2H delafossite silver aluminate, ε_biax = +2.4% in the (112̄0) plane | PBEsol | median photon energy hν for optical transitions 4.544 eV | strain energy Es 15.36 meV/atom | mean in-plane stress σ∥ (positive = tensile) 9.220 GPa
LiGeN (Pnma, #62) | DD-r2SCANH | theoretical VBM–CBM gap 4.57 eV
AgPtIn₃ (P2/m, #10) | PET-OMat-S (machine-learned potential) | V/N 22.1 Å³/atom
Ga₂Al₄P₃As₃ (Pm, #6) | r²SCAN | shortest Al–X distance (X in the first shell) 2.366 Å | longest Al–neighbour distance in the first coordination sphere 2.455 Å
C₁₂H₁₀Br₂ZnN₂O₄ (P1̄, #2) | r2SCAN+D3(BJ) | V/N 11.0 Å³/atom
K₃NiO₂ (P4₂/mnm, #136) | PBEsol | heat of formation -1.03 eV/atom
α-Al₄SiC₄, uniaxial [0001] strain of -2% | HSE06 | theoretical direct gap Eg,dir 2.667 eV | strain energy Es 5.745 meV/atom | uniaxial normal stress (compression negative) -8.346 GPa; vs lab value: unstrained Al4SiC4 (hexagonal wurtzite-type Al4SiC4, P63mc): smallest direct gap = 3.2 eV (phase modulated spectroscopic ellipsometry)
TiTa₂RhAl₈ (Pmm2, #25) | PBEsol | density of states within about 0.4 eV of the Fermi energy 0.478 states/eV per atom
Ag4CuAuBi2Te8 (I-4m2), on the lattice of Ag4CuAuV2Te8 | PBEsol | density of states within about 0.4 eV of the Fermi energy 0.611 states/eV per atom
TiGeO₄ (I4̄m2, #119) | HSE06 (remark: doubtful: it includes the strain energy of another functional's geometry) | ΔE relative to the C2/m ordered structure (25% unlike pairs) 1.604 meV/atom
Ta10Nb3 (P-1) | LDA | density of states within about 0.4 eV of the Fermi energy 1.361 states/eV per atom
PtNO₂F₆ (Cmmm, #65), under an applied pressure of 4 GPa | LDA | net magnetic moment μ 0.00 μ_B/atom